Computed values

PET-MAD-S 1.6 (machine-learned potential) predicts that the zirconium gallium fluoride ZrGa2F8 (C2/m) (remark: without LO-TO splitting) has a top zone-centre optical mode of 622 cm^-1.

AM05 gives the potassium cobalt oxide KCoO2 (P63/mmc) a cell volume per atom of 10.9 Å3/atom. When KCoO2 (P4/nmm) is measured, the volume is 14.36 Å³/atom (diffraction).

HSE06 gives TiTaO4 (P21/c) a calculated bandgap of 1.84 eV.

LDA predicts that the Sc-Fe-Ag compound Sc6FeAg2 (Amm2) has a calculated bandgap of 0.00 eV.

vdW-DF predicts that orthorhombic tricopper germanide (remark: doubtful: it includes the strain energy of another functional's geometry) has a formation enthalpy of 0.13 eV per atom.

r²SCAN predicts that the La-Pt compound LaPt5 (P6/mmm) has a cell volume per atom of 18.7 Å3/atom. Measurements on LaPt5 (P6/mmm) find a volume of 18.42 Å³/atom (diffraction).

PET-MAD-S 1.6 (machine-learned potential) gives the Ti-Sn compound Ti3Sn (Pm-3m) ([110], [001] shear strain component = +1.12%) a strain energy of 0.392 meV/atom and a τ of 0.674 GPa.

HSE06 predicts that the Ir-Cu-Al compound Ir5CuAl4 (P4/mmm) (-1% biaxial strain parallel to (001)) has a calculated bandgap of 0.00 eV.

r2SCAN-L predicts that TaVO4 (Pmc21) has a net magnetic moment μ of 0.33 μB/atom.

r²SCAN predicts that the lutetium hafnium niobium oxide LuHf2NbO8 (I-4m2) has a formation enthalpy of -3.31 eV per atom.

LDA gives Ni2Co5Cu (Cmmm) a DOS within ~0.2 eV of E_F of 1.080 states/eV per atom, a spin polarization near the Fermi level of -67.74 %, a Voigt–Reuss–Hill shear modulus of 120.5 GPa, a polycrystalline Young's modulus (Hill) of 312.1 GPa, a largest local magnetic moment (spin contribution) of 1.581 μ_B and an E_MAE (easy axis > 0) of 0.037 meV/atom.

GAM gives L10 AuFe a DOS within ~0.2 eV of E_F of 0.964 states/eV per atom, a spin polarization near the Fermi level of -71.15 % and a largest local magnetic moment (spin contribution) of 3.151 μ_B. Experimentally, AuFe (P4/mmm) has an ordered moment of 2.5 μB (film, for Fe).

HSE06 predicts that Cs3SO4H (P-43m) has a cell volume per atom of 24.2 Å3/atom.

r²SCAN gives BaSr2CaTe4 (P2/m) (remark: doubtful) a CBM effective mass of 0.37 m0.

GLLB-SC predicts that ordered PbZnS1.5Te0.5 (Amm2) (at the lattice parameters of Pb2Cd2S3Te) has a CBM effective mass of 0.42 m0.

r²SCAN predicts that ordered Sr0.5Ca0.5Pt2Sb2 (P4mm) (+4.5% biaxial strain parallel to (001)) has an out-of-plane strain ε_⊥ for the (001) orientation of -5.616 %.

PBEsol gives NpAsTe (P4/nmm) a DOS within ~0.2 eV of E_F of 2.624 states/eV per atom, a spin polarization near the Fermi level of 92.37 % and a largest local magnetic moment (spin contribution) of 3.402 μ_B.

PBEsol+DMFT gives the hafnium niobium tungsten carbide Hf2Nb2WC5 (R3m) (ordered R3m structure with 20% unlike-atom pairs) a largest screened d-shell local moment in the paramagnetic phase of 0.074 μ_B, a maximum equal-time d-shell moment of 1.654 μ_B and a m*/m_band of 1.030.

r2SCAN+SOC gives ordered Hg0.75Zn0.25Se0.5Te0.5 (Pmm2) a cell volume per atom of 30.3 Å3/atom.

r2SCAN+D4 gives C4H6N4O3S2 (P-1) (-1.5% biaxial strain in the (100) plane, other dimensions held) a strain energy of 0.586 meV/atom and an average in-plane normal stress (+ tensile, − compressive) of -0.631 GPa.

SevenNet-0 (machine-learned potential) gives YInN2 (C2/m) a cell volume per atom of 14.0 Å3/atom.

PBEsol predicts that CaNiO2 (P4/mmm) (at 8 GPa) has a DOS within ~0.2 eV of E_F of 0.579 states/eV per atom.

rVV10 gives C14H9I (Pnma) (pressure: 1.5 GPa) (remark: doubtful) a CBM effective mass of 1.40 m0.

WC predicts that the Ir-Co-Al compound IrCoAl2 (P4/mmm) (+3% biaxial strain parallel to (001)) has a DOS within ~0.2 eV of E_F of 0.301 states/eV per atom, an average Fermi velocity of 4.370 10⁵ m/s, a spin polarization near the Fermi level of 25.89 % and a largest local magnetic moment (spin contribution) of 0.389 μ_B.